{"compound": "BaSr3Pt4Ni4", "space_group": "Pmm2", "method": "r²SCAN", "Ba–neighbour distance averaged over the 16 closest atoms [angstrom]": 3.226}
{"compound": "Hg8S3SeTe4", "space_group": "P3m1", "method": "r²SCAN", "average volume per atom [Å3/atom]": 31.1}
{"compound": "Hf3MoC4", "space_group": "Cmmm", "method": "r²SCAN", "DOS within ~0.2 eV of EF [states/eV per atom]": 0.363}
{"compound": "WRu3Si4", "space_group": "R3", "system": "[11-20]–[1-100] shear strain: +2.25%", "method": "r²SCAN", "frequency of the lowest Γ-point optical mode (negative values denote imaginary frequencies) [cm^-1]": 137.3}
{"compound": "Ca2AuP", "space_group": "R3m", "method": "optB88-vdW", "frequency of the lowest Γ-point optical mode (negative values denote imaginary frequencies) [cm^-1]": 74.78}
{"compound": "Sc2ZrAg3", "space_group": "P4/mmm", "method": "GGA-PBEsol", "B0 [GPa]": 101}
{"compound": "PbGe2SSe2", "space_group": "P-3m1", "method": "HSE06", "calculated VBM–CBM gap [eV]": 0.28}
{"compound": "Pb2HfSnO6", "space_group": "R3", "method": "MACE-MPA-0 (machine-learned potential)", "remark": "doubtful: it relaxed to a cell whose proportions differ from the given one's by over 8%", "B0 [GPa]": 32}
{"compound": "NbSn3S8", "space_group": "P-3m1", "system": "at 1 GPa", "method": "LDA", "DOS within ~0.4 eV of EF [states/eV per atom]": 0.313}
{"compound": "La2O3", "space_group": "Pbcn", "lab value": "La2O3 (Ia-3): volume 18.62 Å³/atom (diffraction)", "method": "optB86b-vdW", "average volume per atom [Å3/atom]": 17.1}
{"compound": "VCoSi", "space_group": "F-43m", "method": "TASK", "calculated VBM–CBM gap [eV]": 0.91}
{"compound": "Mo2PtAg", "space_group": "Pmm2", "method": "LDA", "formation enthalpy [eV atom⁻¹]": 0.06}
{"compound": "ordered MgSe0.8Te0.2", "space_group": "R3m", "method": "LDA", "average volume per atom [Å3/atom]": 26.7}
{"compound": "Ca3Ag", "space_group": "P-6m2", "method": "MACE-MPA-0 (machine-learned potential)", "polycrystalline shear modulus in the Voigt-Reuss-Hill approximation [GPa]": 7.02, "E_VRH [GPa]": 18.93, "elastic tensor component C11 [GPa]": 26.11, "elastic tensor component C12 [GPa]": 19.19, "elastic tensor component C13 [GPa]": 14.27, "elastic tensor component C33 [GPa]": 41.74}
{"compound": "ZrPd2Zn", "space_group": "P6_3/mmc", "method": "r²SCAN+rVV10", "average volume per atom [Å3/atom]": 16.8}
{"compound": "Zn4SSe2Te", "space_group": "P4/mmm", "method": "GGA-PBEsol", "average volume per atom [Å3/atom]": 18.9}
{"compound": "Zr4PdZn", "space_group": "P4/mmm", "method": "optB88-vdW", "formation enthalpy [eV atom⁻¹]": -0.37}
{"compound": "Nb5Mo3", "space_group": "P4/mmm", "system": "at 6 GPa", "method": "HSE06", "DOS within ~0.2 eV of EF [states/eV per atom]": 0.673}
{"compound": "ordered Mg0.25Zn0.75Te", "space_group": "P-4m2", "method": "GGA-PBEsol", "average volume per atom [Å3/atom]": 29.2}
{"compound": "Ba2PbSnSe3S", "space_group": "Pm", "system": "cell parameters taken from Ba2CaSnSe3S", "method": "HSE06", "calculated minimum direct band gap [eV]": 1.882}
{"compound": "ceria (CeO2)", "space_group": "Fm-3m", "lab value": "band gap 3.2 eV (approximate value)", "method": "PBE0", "calculated VBM–CBM gap [eV]": 4.39}
{"compound": "lanthanum oxyfluoride", "space_group": "P4/nmm", "method": "HISS", "calculated minimum direct band gap [eV]": 4.522}
{"compound": "GaGe", "space_group": "P4/nmm", "system": "on the lattice of SnGe", "method": "GGA-PBEsol", "remark": "doubtful", "DOS within ~0.2 eV of EF [states/eV per atom]": 0.447, "Fermi velocity averaged over the Fermi surface [10⁵ m/s]": 9.899}
{"compound": "MgTaAu2", "space_group": "P4/mmm", "method": "r²SCAN", "bulk resistivity at room temperature [μΩ·cm]": 15.9}
{"compound": "Cs2RbK3TeS2Se3", "space_group": "P1", "method": "LDA", "average volume per atom [Å3/atom]": 34.7}
{"compound": "SrNiAlGe2", "space_group": "I4mm", "method": "MACE-MPA-0 (machine-learned potential)", "remark": "without LO-TO splitting", "highest phonon wavenumber at q = 0 (without LO–TO splitting) [cm^-1]": 294}
{"compound": "Ba2CaSbBr2Cl", "space_group": "P4/mmm", "method": "GGA-PBEsol", "B0 [GPa]": 27}
{"compound": "CuInSn2O6", "space_group": "R3", "method": "r²SCAN", "average volume per atom [Å3/atom]": 12.4}
{"compound": "Cd3Zn2SeTe4", "space_group": "I-4m2", "method": "LDA", "effective mass of electrons [m₀]": 0.07}
{"compound": "TiNbCN", "space_group": "Pmm2", "lab value": "TiNbCN (alloy, Fm-3m): Poisson's ratio 0.22 (sound velocity)", "method": "GGA-PBEsol", "Poisson's ratio (Hill)": 0.302, "polycrystalline longitudinal sound velocity [km/s]": 8.128, "speed of sound (shear waves, polycrystal) [km/s]": 4.326, "elastic Debye temperature θD [K]": 656.6}
{"compound": "NbCu2", "space_group": "I4/mmm", "method": "TPSS", "DOS within ~0.2 eV of EF [states/eV per atom]": 0.716, "Fermi velocity averaged over the Fermi surface [10⁵ m/s]": 5.688}
{"compound": "LaHS2", "space_group": "P2_1/m", "method": "HSE06", "calculated VBM–CBM gap [eV]": 3.42}